{"formula": "Cd₂SSe", "sg": "P4̄m2, tetragonal", "case": "+3% biaxial (110) strain at constant perpendicular cell length", "xc": "DFT-PBE", "calculated minimum direct band gap [eV]": 0.512}
{"formula": "Fe₄Co₃Ni", "sg": "Cmmm, orthorhombic", "xc": "DFT-PBE", "density [g cm⁻³]": 8.215, "mean nearest-neighbor separation [Å]": 2.465, "lattice constant a [Å]": 5.679, "unit cell dimension b [Å]": 11.30, "cell parameter along the c axis [Å]": 2.890, "avg. NN distance at the Ni site (14 neighbors) [Å]": 2.637}
{"formula": "TaTi3C4", "sg": "Pm-3m", "xc": "DFT-PBEsol", "near-Fermi-level density of states (DOS, window half-width ≈ 0.2 eV) [states/eV per atom]": 0.226, "GH [GPa]": 213.8, "VRH Young's modulus [GPa]": 516.0, "C11 [GPa]": 623.5, "C12 [GPa]": 128.0, "C44 [GPa]": 193.7}
{"formula": "In₂PCl", "sg": "P6̄m2, hexagonal", "xc": "HSE03", "calculated minimum direct band gap [eV]": 1.128}
{"formula": "Mg2HgSeTe2", "sg": "I-4m2", "xc": "DFT-PBEsol", "min. optical phonon freq. at Γ (imag. as negative) [cm-1]": 28.61}
{"formula": "AgCuAl₂", "sg": "Pmm2, orthorhombic", "xc": "EAM (force field)", "remark": "doubtful: it relaxed to a cell whose proportions differ from the given one's by over 8%", "atomic volume [Å³/atom]": 15.8}
{"formula": "Ba3HfTi2O9", "sg": "P4/mmm", "xc": "SevenNet-l3i5 (machine-learned potential)", "remark": "without LO-TO splitting", "highest Γ-point phonon frequency [cm-1]": 661}
{"formula": "Mn₂AlBi", "sg": "Pmn2₁, orthorhombic", "xc": "PET-OMat-S (machine-learned potential)", "GH [GPa]": 24.38, "VRH Young's modulus [GPa]": 63.27, "Poisson's ratio from the Hill-averaged bulk and shear moduli": 0.297, "longitudinal sound speed in the polycrystalline material [km/s]": 3.204, "transverse wave speed cT in a polycrystalline solid [km/s]": 1.720, "Debye temperature derived from elastic moduli [K]": 220.6}
{"formula": "NbSiC₂", "sg": "P4̄m2, tetragonal", "xc": "DFT-PBE", "C13 [GPa]": 141.9, "C33 [GPa]": 300.2, "C44 [GPa]": 59.89}
{"formula": "Al₄TeSe₂S", "sg": "P3m1, trigonal", "case": "(0001)-plane biaxial strain: -0.75%", "xc": "GW (G0W0@PBE)", "calculated minimum direct band gap [eV]": 2.358}
{"formula": "Ca₃S₂Se", "sg": "P6̄m2, hexagonal", "xc": "GW (G0W0@PBE)", "calculated energy band gap [eV]": 3.38}
{"formula": "defect chalcopyrite cadmium gallium selenide", "case": "-3% biaxial (001) strain at constant perpendicular cell length", "xc": "rSCAN", "effective mass of electrons [mₑ]": 0.17, "experiment": "unstrained CdGa2Se4 (I-4): electron mass 0.14 m_e (single crystal, 13 K, analysis of measured exciton spectra)"}